PET-OMat-S (machine-learned potential) run on Ti2RhN (R-3m) finished: cell volume per atom = 12 Å^3/atom
MS-PBEl run on Cs2AgAuTiS4 (C222), external pressure of 2 GPa finished: cell volume per atom = 27 Å^3/atom
MACE-MPA-0 (machine-learned potential) run on Hf3CN2 (Immm) finished: cell volume per atom = 12 Å^3/atom
GFN1-xTB (tight binding) run on Ge5Si3 (Cm), under biaxial strain of +2% in the (010) plane finished: cell volume per atom = 24 Å^3/atom
LDA run on SrRhGa (P4/nmm), under biaxial strain of -1.5% in the (001) plane finished: cell volume per atom = 22 Å^3/atom
vdW-DF run on YFI2 (P63/mmc), under biaxial strain of +3% in the (11-20) plane finished: cell volume per atom = 31 Å^3/atom
MACE-MPA-0 (machine-learned potential) run on Ca5B3O9F (Cm), uniaxial strain ε = -1.5% along [010] finished: cell volume per atom = 13 Å^3/atom; vs experiment: unstrained Ca5B3O9F (Cm): volume 12.59 Å³/atom (diffraction)
HSE run on antiperovskite Ca3SnO (Pm-3m) finished: cell volume per atom = 22 Å^3/atom; vs experiment: volume 22.59 Å³/atom (diffraction)
BEEF-vdW run on Pt3S2Se2Te2 (P3m1) finished: cell volume per atom = 23 Å^3/atom
mBEEF run on Cu4Sn (I4/m), -0.8% biaxial strain in the (001) plane finished: cell volume per atom = 13 Å^3/atom
GGA-PBEsol run on HgGa2Se2 (R-3m) finished: cell volume per atom = 26 Å^3/atom
r²SCAN run on Na2ZrSe3 (C2/m) finished: cell volume per atom = 24 Å^3/atom; vs experiment: volume 23.81 Å³/atom (diffraction)
GGA-PBEsol run on CsY2TlSe4 (P-6m2) finished: cell volume per atom = 29 Å^3/atom
rVV10 run on ZrSn3S4Se4 (P3m1) finished: cell volume per atom = 25 Å^3/atom
GGA-PBEsol run on MgZnIn (P-62m) finished: cell volume per atom = 20 Å^3/atom
r²SCAN run on ZnCrP2O7 (P1) finished: cell volume per atom = 11 Å^3/atom